Simulation summary

Calculations on tetragonal Zn2BaAs2 with r2SCAN+rVV10 yield a volume per atom of 23 Å3/atom. Measurements on Zn2BaAs2 (Pnma) find a volume of 23.19 Å³/atom (diffraction).
With r2SCAN meta-GGA, we obtain for Hf6RuAl2 in P-62m a volume per atom of 20 Å3/atom.
Calculations on AlTc2Sc in Fm-3m with r2SCAN meta-GGA yield a volume per atom of 16 Å3/atom.
With r2SCAN meta-GGA, we obtain for YSbSe in P4/nmm a volume per atom of 25 Å3/atom.
Calculations on NiP in Pbca with r2SCAN meta-GGA yield a volume per atom of 12 Å3/atom. In the lab, it shows a volume of 12.72 Å³/atom (diffraction).
With r2SCAN meta-GGA, we obtain for TcAgO3 in Pm-3m a volume per atom of 11 Å3/atom.
Calculations on Y2H3 in P4_2/mcm with r2SCAN meta-GGA yield a volume per atom of 14 Å3/atom.
With r2SCAN meta-GGA, we obtain for MgB8O6 in P-3 a volume per atom of 10 Å3/atom.
Calculations on Ruddlesden-Popper Cd2Rb3Cl7 with r2SCAN+rVV10 yield a volume per atom of 29 Å3/atom.
Calculations on GaRu3U2 in R-3m with GGA-PBEsol yield a volume per atom of 16 Å3/atom.
Calculations on AuIn2 in Fm-3m with GGA-PBEsol yield a volume per atom of 23 Å3/atom. Experiment gives it a volume of 22.91 Å³/atom (diffraction).
With r2SCAN+rVV10, we obtain for Pt4ScCsP2 in P4/mmm a volume per atom of 22 Å3/atom.